BaCaTi2O6 [P4/mmm] was studied in HSE06, where its calculated bandgap energy equals 3.23 eV. An isolated sheet of MoSTe was studied in PBE, where its calculated bandgap energy equals 0.97 eV. Within WC, HfZr4Ti3Si8 [Pm, monoclinic] (+1.5% (001) biaxial strain, out-of-plane dimension fixed) is found to have a calculated bandgap energy of 0.00 eV. PbSnO3 [Amm2, orthorhombic] was studied in PBE, where its calculated bandgap energy equals 0.81 eV. As measured, PbSnO3 (Fd-3m) has a band gap of 2.8 eV (powder, UV-vis diffuse reflectance).